Calculations on HfCoGa2 [Cmcm] (+2% biaxial strain in the (100) plane, other dimensions held) with DFT-r2SCAN (remark: doubtful) yield an E_strain of 11.91 meV/atom.
With SevenNet-0 (machine-learned potential), we obtain for Cu₂ScAlSe₄ [I4̄2m, #121] a ΔE_f of -0.8 eV per atom.
With DFT-PBEsol, we obtain for Cs₄RbAuO₂Te [P4/mmm, #123] (fixed Cs₄RbAuO₂Se cell) a bulk elastic modulus of 25 GPa.
With DFT-HSE06, we obtain for BiSbSeTe₂ [C2, #5] a theoretical minimum vertical band gap of 0.938 eV.
With G0W0+BSE, we obtain for TlVF8 [Amm2] (on the lattice of TlNbF8) a median optical excitation energy of 10.01 eV.
Calculations on NbCo₄Al₃ [I4/mmm, #139] (under biaxial strain of +2% in the (001) plane, other dimensions fixed) with DFT-r2SCAN yield a density of electronic states g(E) within roughly 0.2 eV on either side of the Fermi level of 0.321 states/eV per atom, a spin polarization near the Fermi level of 36.20 %, a max. atomic spin moment m_s of 0.795 μ_B, an E_strain of 12.59 meV/atom and a mean in-plane stress (negative in compression) of 8.076 GPa.
With PET-OMat-S (machine-learned potential), we obtain for Ba₄SbTe₂I [Cmme, #67] a ΔE_f of -1.6 eV per atom.
With BEEF-vdW, we obtain for sodium carbonate (Na₂CO₃) [P6₃/mmc, #194] (under biaxial strain of -1.5% in the (0001) plane, other dimensions fixed) an E_strain of 3.446 meV/atom and a mean in-plane stress (negative in compression) of -2.535 GPa.
With DFT-r2SCAN, we obtain for Y₃Ni₂MnAl₃ [P6̄2m, #189] (parallel spins) a net magnetic moment μ of 0.4 μB/atom.
Calculations on NbSn₃S₂Se₆ [P2/m, #10] with r2SCAN+rVV10 yield a lattice parameter a of 6.106 Å, a b of 3.697 Å, a c-axis length of 13.28 Å, a calculated density of 5.468 g cm⁻³, a mean nearest-neighbor separation of 2.608 Å and a conventional unit cell angle β of 90.11 degrees.
With DFT-PBEsol, we obtain for Heusler VCo₂Ga a ΔE_f of -0.3 eV per atom. As measured, it has a formation enthalpy of -113.6 kJ/mol (powder, 298 K, high-temperature direct synthesis calorimetry).
Calculations on Li₂HgSiS₂Se₂ [Fmm2, #42] with DFT (LDA) (remark: without LO-TO splitting) yield a maximum zone-center phonon frequency (no LO-TO splitting) of 497 cm⁻¹.